In experiments on Cr2S3 (phase not stated), the cohesive energy is 4.05 eV per atom (heats of formation). In experiments on Cr2S3 (rhombohedral, R-3), the density is 3.77 g/cm³. When dichromium trisulfide in Fddd is calculated with DFT-r2SCAN, the density is 3.75 g/cm^3, the ΔE vs. competing phases is 28 meV atom⁻¹ and the cohesive energy per atom is 4.18 eV atom⁻¹. When GdRh2Si2 in I4/mmm is calculated with r2SCAN+rVV10, the enthalpy of formation is -1.18 eV atom⁻¹. We ran a Pourbaix diagram (r2SCAN+U, with tabulated energies of ions and oxides) on BiMnO(AsO4) in P-1 and found that its maximum fraction of atoms other than O and H dissolved or released as gas at pH 0 between 1.23 and 1.8 V is 67 %, its PBR based on oxygen-containing solid products at the largest decomposition driving force (pH 0, 1.23 to 1.8 V) is 0.4 and its worst-case Pourbaix instability (pH = 0, E = 1.23 to 1.8 V) is 0.33 eV atom⁻¹. When silver tetrafluoroaurate in P4/mbm is calculated with DFT-r2SCAN, the density is 7.14 g/cm^3, the ΔE vs. competing phases is 12 meV atom⁻¹ and the cohesive energy per atom is 2.91 eV atom⁻¹.